{"formula": "NaAlPH", "sg": "P63mc", "xc": "HSE06", "calculated band gap [eV]": 3.13}
{"formula": "monoclinic As4 Se4", "sg": "P2_1/c", "xc": "r2SCAN", "calculated band gap [eV]": 1.62, "lab value": "As4 Se4 (amorphous): optical gap = 1.55 eV (298 K, photon energy where absorption coefficient is about 8 cm-1, optical transmission)"}
{"formula": "tetragonal Ni4 P2 Zr1", "sg": "P4_2/mnm", "xc": "r2SCAN", "calculated band gap [eV]": 0.00}
{"formula": "monoclinic In1 Sc1 Te3", "sg": "C2/m", "xc": "r²SCANh", "calculated band gap [eV]": 0.95}
{"formula": "chalcopyrite MgSiN2", "sg": "I-42d", "xc": "HSE06", "calculated band gap [eV]": 4.74, "lab value": "MgSiN2 (wurtzite-type superstructure, orthorhombic, Pna21): band gap = 5.6 eV (powder, X-ray absorption and emission spectroscopy)"}
{"formula": "cubic In1 Mg3 N1", "sg": "Pm-3m", "xc": "r2SCAN", "calculated band gap [eV]": 0.00}
{"formula": "orthorhombic F7 Na2 Ni1 V1", "sg": "Imma", "xc": "r²SCAN+U", "calculated band gap [eV]": 1.80}
{"formula": "pyrochlore Ho2V2O7", "xc": "HSE06", "remark": "4f levels left out", "calculated band gap [eV]": 2.04}